How well do first-principles methods describe α-RbN3 (I4/mcm)?

Lattice constant c: experiment: 7.519 Å (diffraction); 7.537 Å (tetragonal F5_2) | calculated: r²SCAN 7.478 Å; HSE06 7.607 Å
Density: experiment: 2.788 g/cm³ (293 K); 2.79 g/cm³; 2.787 g/cm³ (tetragonal F5_2) | calculated: HSE06 2.73 g/cm³; HSEsol 2.9 g/cm³; r2SCANh 2.85 g/cm³; r²SCAN 2.84 g/cm³; r2SCAN+rVV10 2.95 g/cm³
Formation energy: experiment: -3.766 kJ/mol, or -0.009757 eV/atom (formation enthalpy, 298.15 K, National Bureau of Standards evaluation of thermochemical measurements); -0.29 kJ/mol, or -0.000751 eV/atom (formation enthalpy); -0.4184 kJ/mol, or -0.001084 eV/atom (formation enthalpy, 298 K, tabulated standard enthalpy of formation) | calculated: r2SCAN+rVV10 -0.239 eV/atom; PET-OMAD-S (machine-learned potential) -0.253 eV/atom; HSEsol -0.122 eV/atom; vdW-DF-cx -0.418 eV/atom; HSE06 -0.051 eV/atom; PBEsol -0.208 eV/atom; r2SCANh -0.151 eV/atom; PET-MAD-S 1.6 (machine-learned potential) -0.234 eV/atom; r2SCAN+D3(BJ) -0.231 eV/atom; r²SCAN -0.183 eV/atom; PET-OMat-S (machine-learned potential) -0.231 eV/atom; PET-OMat-S+D3(BJ) (machine-learned potential) -0.321 eV/atom; RPA@r2SCAN -0.018 eV/atom; r2SCAN+D3(BJ)-ATM -0.225 eV/atom
Bulk modulus: experiment: 24 GPa | calculated: HSE06 18.07 GPa; r²SCAN 21 GPa; PET-OMat-S (machine-learned potential) 18.41 GPa; PBEsol 20.14 GPa; r2SCAN+rVV10 24 GPa
Lattice constant a: experiment: 6.36 Å (I, tetragonal, 298 K); 6.31 Å (diffraction) | calculated: HSE06 6.374 Å; r²SCAN 6.313 Å
Highest zone-center phonon (calculated without LO-TO splitting): experiment: 2008 cm⁻¹ (infrared) | calculated: PBEsol 2092 cm⁻¹; r2SCAN+rVV10 2101 cm⁻¹; r²SCAN 2100 cm⁻¹; r2SCANh 2127 cm⁻¹